Calculated properties

crystal	symmetry	functional	result	experiment
rhombohedral iron(III) fluoride	R-3c	hybrid DFT (HSE06)	volume per atom 13.9 Å3/atom	volume 12.98 Å³/atom (diffraction)
rhombohedral Li4SrP2	R-3m	r²SCAN+rVV10	volume per atom 17.6 Å3/atom	-
orthorhombic Ba3Fe2O7	Cmcm	hybrid DFT (HSE06)	largest atomic magnetic moment 3.77 μ_B; spontaneous magnetization 0.00 T; min(E_non-FM) − E_FM 0.0 meV per magnetic atom	-
Mn3CrS4	I222	r²SCAN+rVV10	magnetic moment 0.00 Bohr magnetons per atom	-
MgIr2Se4	Fd-3m	DFT (r2SCAN)	ΔE_f -0.64 eV per atom	-
BaYO(BO3)	P-6	DFT (r2SCAN)	magnetic moment 0.00 Bohr magnetons per atom	-
rhombohedral Fe3Co4Ga	R-3m	DFT (r2SCAN)	largest atomic magnetic moment 3.06 μ_B; spontaneous magnetization 1.91 T; absolute DOS spin polarization at E_F 100 %; min(E_non-FM) − E_FM 85 meV per magnetic atom	-
hexagonal YbZnGe	P63/mmc	DFT (r2SCAN)	ΔE_f -0.65 eV per atom	-
monoclinic Tl2LuYO4	P2/m	HSE06+D3	volume per atom 16.3 Å3/atom	-
tetragonal SnI2F2	I4/mmm	an optimally tuned hybrid (PBE-based)	tuned amount of Fock exchange in the short range 47.0 %; Wannier function spread (tuning orbital) 2.07 Å²	-
Rb3AuSn4	Pmmn	DFT (PBE)	theoretical electronic band gap 0.62 eV	-
HgSnBr2F4	I-4m2	r²SCAN+rVV10	crystallographic density D_x 5.58 g/cm³; energy above the convex hull of competing phases 56 meV atom⁻¹; cohesive energy of the solid 3.16 eV per atom	-